DFT results

Calculations on Si7C in Amm2 (-1% biaxial strain in the (010) plane) with DFT (PBEsol) (remark: doubtful) yield an electron-phonon resistivity at 300 K of 54.8 μΩ cm.
With DFT (r2SCAN), we obtain for InZr₃ in P6₃/mmc (keeping the Ti₃In lattice) an electron-phonon resistivity at 300 K of 45.3 μΩ cm.
With DFT (r2SCAN), we obtain for InCu₃ in Pm3̄m (keeping the Cu₃Al lattice) an electron-phonon resistivity at 300 K of 3.2 μΩ cm.
With DFT (PBEsol), we obtain for Y4CS3 in I4/mmm an electron-phonon resistivity at 300 K of 23.6 μΩ cm.
Calculations on V₄NbZr in F4̄3m with DFT (PBEsol) (remark: doubtful) yield an electron-phonon resistivity at 300 K of 96.1 μΩ cm.
Calculations on ordered LaPtSb₀.₅P₀.₅ in P3m1 with DFT (r2SCAN) yield an electron-phonon resistivity at 300 K of 68.1 μΩ cm.
Calculations on CsCl-type ruthenium aluminide (uniaxial strain ε = -4.5% along [111]) with DFT (PBEsol) yield an electron-phonon resistivity at 300 K of 6.6 μΩ cm. When unstrained RuAl (Pm-3m) is measured, the resistivity is 14.3 μΩ cm (polycrystal, 300 K, van der Pauw).
With DFT (PBEsol), we obtain for In₂Mg in R32 an electron-phonon resistivity at 300 K of 10.7 μΩ cm.
With DFT (r2SCAN), we obtain for Al₃RhRu₃Ti in Amm2 an electron-phonon resistivity at 300 K of 8.7 μΩ cm.
With DFT (r2SCAN), we obtain for GaTa₄C₂As in P6̄m2 an electron-phonon resistivity at 300 K of 19.5 μΩ cm.
With DFT (r2SCAN), we obtain for TaW3 in P4/mmm an electron-phonon resistivity at 300 K of 4.1 μΩ cm.
Calculations on Al₂CuNi in Cm with DFT (PBEsol) yield an electron-phonon resistivity at 300 K of 7.1 μΩ cm.
Calculations on Al₆CuRu in Cmmm with DFT (PBEsol) yield an electron-phonon resistivity at 300 K of 15.7 μΩ cm.
With DFT (r2SCAN), we obtain for BaMgAu2 in R-3m an electron-phonon resistivity at 300 K of 17.0 μΩ cm.
With DFT (PBEsol), we obtain for CuRuHf₂ in P4/mmm an electron-phonon resistivity at 300 K of 33.2 μΩ cm.
Calculations on MnP-type tungsten phosphide in Pnma with DFT (PBEsol) yield an electron-phonon resistivity at 300 K of 34.7 μΩ cm. Experiment gives it a resistivity of 40 μΩ cm (orthorhombic MnP-type (B31), single crystal, 295 K, four-probe resistivity).
Calculations on AlMoV₂ in Ama2 with DFT (PBEsol) (remark: doubtful) yield an electron-phonon resistivity at 300 K of 166.7 μΩ cm.
Calculations on GaZnAgSr in R3m with DFT (PBEsol) yield an electron-phonon resistivity at 300 K of 29.4 μΩ cm.
With DFT (PBEsol), we obtain for molybdenum mononitride in P6₃/mmc (pressurized to 6 GPa) an electron-phonon resistivity at 300 K of 13.5 μΩ cm.
With DFT (r2SCAN), we obtain for InZr₃B in Pm3̄m (remark: doubtful: two programs disagree under PBEsol) an electron-phonon resistivity at 300 K of 62.7 μΩ cm.
With DFT (r2SCAN), we obtain for ordered W₀.₅Mo₀.₅Ge₀.₅Si₁.₅ in P4/mmm an electron-phonon resistivity at 300 K of 15.0 μΩ cm.
Calculations on NbNi2Ga in P4/mmm with DFT (PBEsol) yield an electron-phonon resistivity at 300 K of 12.5 μΩ cm.
With DFT (r2SCAN), we obtain for tungsten mononitride in Cm an electron-phonon resistivity at 300 K of 26.2 μΩ cm.
Calculations on WTaGeSi₃ in P4mm with DFT (PBEsol) yield an electron-phonon resistivity at 300 K of 14.8 μΩ cm.
With DFT (r2SCAN), we obtain for TiCu₂Ag in I4̄m2 an electron-phonon resistivity at 300 K of 34.3 μΩ cm.
Calculations on Ti₃W₂Ta₄ in P3̄m1 with DFT (PBEsol) yield an electron-phonon resistivity at 300 K of 41.9 μΩ cm.
With DFT (PBEsol), we obtain for W₂Hf₂N₃ in Imm2 an electron-phonon resistivity at 300 K of 50.4 μΩ cm.
Calculations on AlZr₂Mg in P4/mmm with DFT (PBEsol) yield an electron-phonon resistivity at 300 K of 28.3 μΩ cm.
With DFT (PBEsol), we obtain for LaTiGaGe2 in I-4m2 (remark: doubtful) an electron-phonon resistivity at 300 K of 100.8 μΩ cm.
Calculations on LaAl3 in Pmmn with DFT (r2SCAN) yield an electron-phonon resistivity at 300 K of 30.7 μΩ cm.
Calculations on Y2SiSe in P4/mmm (on the lattice of Sc2SiSe) with DFT (PBEsol) yield an electron-phonon resistivity at 300 K of 13.3 μΩ cm.
Calculations on MgZr3Ti2 in P4/mmm with DFT (r2SCAN) yield an electron-phonon resistivity at 300 K of 70.1 μΩ cm.